Simulation summary

| Formula | Space group | System | Method | Average volume per atom [Å³/atom] | measured |
|---|---|---|---|---|---|
| orthorhombic Ag$_3$Sn | - | +0.75% [010] uniaxial strain | r²SCAN+SOC | 19 | unstrained Ag3Sn (Pmmn): volume = 18.49 Å³/atom (diffraction) |
| CsBrF$_2$ | R-3m, no. 166 | biaxial ε$_∥$ = +1.5%, (0001) plane | vdW-DF-C09 | 23 | - |
| Sn3Be3Se4Te2 | P3m1 | - | PET-MAD-S 1.6 (machine-learned potential) | 29 | - |
| Ti$_3$Mo$_3$Sb$_2$ | R32, no. 155 | - | DFT-HSE06 | 16 | - |
| AuAgIn3Sn | Pmm2 | at 3 GPa | r²SCAN+SOC | 23 | - |
| Ta$_4$Nb$_4$MnFe | Cmmm, no. 65 | +1.6% [010] uniaxial strain | DFT-HSE06 | 16 | - |
| SiSn | P3m1 | -1.2% biaxial strain in the (10-10) plane | GFN1-xTB (tight binding) | 27 | - |
| TiSn | I4/mmm, no. 139 | - | DFT-r2SCAN | 22 | - |
| tantalum(V) oxide | Pbam, no. 55 | - | DFT-HSE06 | 18 | Ta2O5 (Pmmm): volume = 12.73 Å³/atom (diffraction) |
| TaNbW8Mo2 | Cm | - | DFT-HSE06 | 16 | - |
| Au$_5$Cd | P-62m, no. 189 | - | PET-MAD-S 1.6 (machine-learned potential) | 18 | - |
| Na2LiRhCl6 | R3 | +1.6% uniaxial strain along [0001] | MACE-MPA-0 (machine-learned potential) | 25 | - |
| AgHg$_2$LuSe$_2$S$_2$ | Cm, no. 8 | - | MS0 | 27 | - |
| Na2MnSnI6 | R3 | - | HISS | 38 | - |
| Ta$_4$Au | I4/m, no. 87 | biaxial ε$_∥$ = +2%, (110) plane | EAM (force field) | 19 | - |
| LiBeP | P4/nmm | - | DFT-PBEsol | 13 | volume = 13.15 Å³/atom (diffraction) |
| ordered TiW$_{0.5}$Mo$_{0.5}$SSe$_3$ | Pmm2, no. 25 | biaxial ε$_∥$ = -1%, (010) plane | r²SCAN+D3(BJ) | 20 | - |
| MgLu$_3$O | Pm-3m, no. 221 | - | PET-OMAD-S (machine-learned potential) | 20 | - |
| ordered CdS$_{0.25}$Se$_{0.5}$Te$_{0.25}$ | R3m, no. 160 | - | DFT-HSE06 | 30 | - |
| ilmenite-type zinc metasilicate | R-3, no. 148 | - | PET-OMat-S (machine-learned potential) | 9 | ZnSiO3 (C2/c): volume = 11.05 Å³/atom (diffraction) |
| FeHCl$_6$ | C2/m, no. 12 | pressurized to 2 GPa | rVV10 | 19 | - |
| Ca$_4$NBiTe | Cmcm, no. 63 | - | PET-OMAD-S (machine-learned potential) | 26 | - |
| NaSnP | P3m1, no. 156 | - | LAK | 27 | - |
| Cu5In | C2/m | -1.5% biaxial strain in the (001) plane | DFT-PBEsol | 13 | - |